compound, symmetry, case, functional, remark, result, observed
HfZrCN, P4/mmm, -, GGA-PBEsol, -, elastic Debye temperature 627.2 K, -
TiNbGe₂Si₂, C2, -1% uniaxial strain along [100], PET-MAD-S 1.6 (machine-learned potential), -, volume 15.0 Å³/atom, -
ordered CdS₀.₅Se₀.₅, P4/mmm, -, GGA-PBEsol, -, lowest optical phonon at the zone centre (negative if imaginary) 25.23 cm⁻¹, -
L10 AuCu, -, -0.5% biaxial strain in the (001) plane, PBE+SOC, -, density of states within about 0.2 eV of the Fermi level 0.282 states/eV per atom, -
cubic SrTiO3, Pm-3m, -1.5% uniaxial strain along [001], GGA-PBEsol, -, density 5.194 g/cm³; mean distance to the nearest neighbour 2.097 Å; shortest distance from Sr to its first shell of neighbours 2.739 Å; longest distance from Sr to its first shell of neighbours 2.765 Å; mean transverse strain 0.359 %, "unstrained SrTiO3 (tausonite, cubic perovskite, Pm-3m): density 5.12 g/cm³"
YF₃, Pnma, +1.5% biaxial strain in the (001) plane, GGA-PBE, -, lattice constant a 6.286 Å; lattice constant b 7.025 Å; lattice constant c 4.664 Å; density 4.705 g/cm³; mean distance to the nearest neighbour 2.268 Å; shortest distance from Y to its first shell of neighbours 2.223 Å, "YF3 (Pnma): a = 6.353, b = 6.85, c = 4.393 Å (diffraction, on the paper's own axes); unstrained YF3 (orthorhombic YF3 type, Pnma): density 5.069 g/cm³ (X-ray density, X-ray diffraction)"
NaMnPbO₄, Cmcm, -, r²SCAN, -, magnetic moment 0.28 μB/atom, -
Li₃GaAs₂Mo₂O₁₄, P1̄, -, MACE-MPA-0 (machine-learned potential), -, volume 12.0 Å³/atom, -
δ3-MoN, -, +2.4% uniaxial strain along [0001], PET-OMAD-S (machine-learned potential), -, volume 9.9 Å³/atom, unstrained MoN (P63mc): volume 10.01 Å³/atom (diffraction)
InBr, Pm-3m, -, GGA-PBEsol, -, volume 29.1 Å³/atom, InBr (Cmcm): volume 32.67 Å³/atom (diffraction)
HgZrO₂Se, P4/mmm, -, MACE-MPA-0 (machine-learned potential), -, volume 19.3 Å³/atom, -
rutile NiF2, P42/mnm, -, MACE-MPA-0 (machine-learned potential), without LO-TO splitting, highest zone-center phonon 469 cm-1, -
TiSiO₄, C2, +2% biaxial strain in the (001) plane, GGA-PBE, -, calculated smallest direct gap 3.757 eV, -
HgZnSeTe, Pmm2, -, Stillinger-Weber (force field), without LO-TO splitting, highest zone-center phonon 302 cm-1, -
PdNiSn₂, Pmn2₁, -, GGA-PBE, -, density of states within about 0.2 eV of the Fermi level 0.264 states/eV per atom, -
NbTi₃O₈, C2/m, -2% biaxial strain in the (001) plane, GGA-PBEsol, -, "energy relative to the unstrained cell 7.988 meV/atom; mean in-plane stress, positive in tension -5.774 GPa", -
ordered W₀.₅Mo₀.₅S₃, Cmmm, -, GGA-PBE, -, calculated band gap 0.00 eV, -
Ge3Cl8, P21/c, -0.8% uniaxial strain along [010], HSE06@PBE, -, calculated smallest direct gap 2.480 eV, -
SnSSe, P6₃mc, +0.75% biaxial strain in the (0001) plane, PBE0@PBE, -, calculated smallest direct gap 2.293 eV, -
GeTiO3, Pm-3m, -, GGA-PBEsol, doubtful, electron effective mass 0.27 m_e, -
CoTi, Pm-3m, -, GGA-PBEsol, doubtful, density of states within about 0.2 eV of the Fermi level 1.046 states/eV per atom; spin polarisation near the Fermi level 17.06 %; largest spin moment on one atom 0.757 μB, -
W₃MoS₇Te, -, "two-dimensional (2D) nanosheet, +1.2% biaxial strain in its plane", GFN1-xTB (tight binding), -, "hole mass (harmonic mean over directions) 1.465 m_e; energy relative to the unstrained cell 3.203 meV/atom; mean in-plane stress, positive in tension 1.376 N/m", -
Ca₅Ga₂As₆, Pbam, -, PBE0, -, calculated band gap 1.47 eV, -
ordered In₀.₅Ga₀.₅N, P3m1, +2% biaxial strain in the (0001) plane, GLLB-SC, -, calculated smallest direct gap 0.806 eV, "In0.5Ga0.5N (alloy, wurtzite, P63mc): band gap 1.75 eV (film, 295 K, optical absorption)"
HfWTi₂O₈, Cm, +3% uniaxial strain along [010], MACE-MPA-0 (machine-learned potential), -, volume 13.7 Å³/atom, -
Nb₆PtPd, P4/mmm, -0.5% biaxial strain in the (110) plane, GGA-PBE, -, volume 17.2 Å³/atom, -
HfTaPtZn, P4mm, -, r²SCAN, -, density 15.09 g/cm³; mean distance to the nearest neighbour 2.807 Å; lattice constant a 3.420 Å, -
ZnSiN₂, R3m, at 10 GPa, PBE+D3(BJ), -, hole mass (harmonic mean over directions) 0.666 m_e, -
Cs₂SnBrClI₄, I4mm, -, r²SCAN+D3(BJ), -, formation energy -1.47 eV/atom, -
BiSbSe₂Te, -, "two-dimensional (2D) nanosheet, +3% biaxial strain in its plane", GGA-PBEsol, -, calculated smallest direct gap 1.040 eV, -
SnPSe3, P21/c, -, MACE-MPA-0 (machine-learned potential), -, volume 27.8 Å³/atom, volume 25.23 Å³/atom (diffraction)
WMo₂VS₈, Imm2, -, rev-vdW-DF2, -, calculated band gap 0.00 eV, -